Calculated properties

| Compound | Space group | Functional | Volume per atom [Å³ per atom] | experiment |
|---|---|---|---|---|
| cubic AlBe$_{4}$Fe | #216 | DFT (PBEsol) | 9 | - |
| ZrOS | R-3m | hybrid DFT (HSE06) | 18 | ZrOS (P213): volume 15.40 Å³/atom (diffraction) |